First-principles data

When AlIn<sub>2</sub>As<sub>3</sub> (P3m1) (uniaxial ε_[1-100] = -3%, ε<sub>⊥</sub> = 0) is calculated with GW (G₀W₀@PBE), the calculated band gap is 0.83 eV.

When Ti<sub>2</sub>SrCaO<sub>6</sub> (P4/mmm) (in the CaSrSn<sub>2</sub>O<sub>6</sub> lattice) is calculated with revTPSS, the calculated band gap is 1.73 eV.

Experiment gives Hf0.5Ti0.5O2 (orthorhombic, Pbcn) an optical gap of 3.42 eV (nanostructure, nanocrystalline sputtered film, allowed indirect transition, optical transmission). We ran r2SCAN on ordered Hf<sub>0.5</sub>Ti<sub>0.5</sub>O<sub>2</sub> (P-4m2) (in the HfSnO<sub>4</sub> lattice) and found that its calculated band gap is 2.60 eV.

We ran r2SCAN on Ti<sub>4</sub>CaSrBa<sub>2</sub>O<sub>12</sub> (I4/mmm) and found that its calculated band gap is 2.32 eV.

Experiment gives BP (F-43m) a band gap of 2.0 eV (298 K). We ran GW (G₀W₀@PBE) on zinc-blende BP and found that its calculated band gap is 1.95 eV.

When BeNaRbF<sub>4</sub> (P6<sub>3</sub>) (in the KNaBeF<sub>4</sub> lattice) is calculated with PBEsol, the calculated band gap is 6.40 eV.

When ordered Ge<sub>0.5</sub>Si<sub>2.5</sub>N<sub>4</sub> (Pm) (under biaxial strain of +1.5% in the (001) plane, other dimensions fixed) is calculated with HSE06@PBE, the calculated band gap is 5.09 eV.

We ran LDA+U on Ni<sub>3</sub>Mg<sub>2</sub>O<sub>8</sub> (P6<sub>3</sub>mc) and found that its calculated band gap is 0.38 eV.

In experiments on BaZr0.5Sn0.5O3 (alloy, Pm-3m), the band gap is 4.2 eV (UV-vis diffuse reflectance at room temperature). When Ba2ZrSnO6 (P4/mmm) is calculated with HSE06@PBE, the calculated band gap is 4.03 eV.

When MgZrO3 (Cmcm) is calculated with HSE06@PBE, the calculated band gap is 4.73 eV.

When Ga3Al2BN6 (Cm) (at 2 GPa) is calculated with HSE06@PBE, the calculated band gap is 4.46 eV.

When SnTiPb<sub>2</sub>O<sub>6</sub> (Pmm2) is calculated with PW91, the calculated band gap is 2.14 eV.

We ran PBE0@PBE on ZrMg<sub>4</sub>N<sub>4</sub> (P-43m) (ε<sub>biax</sub> = +1% in the (001) plane) and found that its calculated band gap is 4.11 eV.

In experiments on Si0.5Ge0.5 (alloy, amorphous), the optical gap is 1.45 eV (film, hydrogenated a-Si,Ge:H, about 50 at.% Ge, glow discharge, Tauc plot). When SiGe (P-6m2) (+1.6% uniaxial strain along [11-20], other dimensions held) is calculated with GFN1-xTB (tight binding), the calculated band gap is 0.00 eV.

In the lab, GaSb (F-43m) shows a band gap of 0.72 eV (cubic, 300 K). When zinc-blende GaSb is calculated with PBEsol (remark: doubtful: so small a gap may close between the k-points), the calculated band gap is 0.05 eV.

When InAuN₂ (R3̄m) is calculated with PBE, the calculated band gap is 0.00 eV.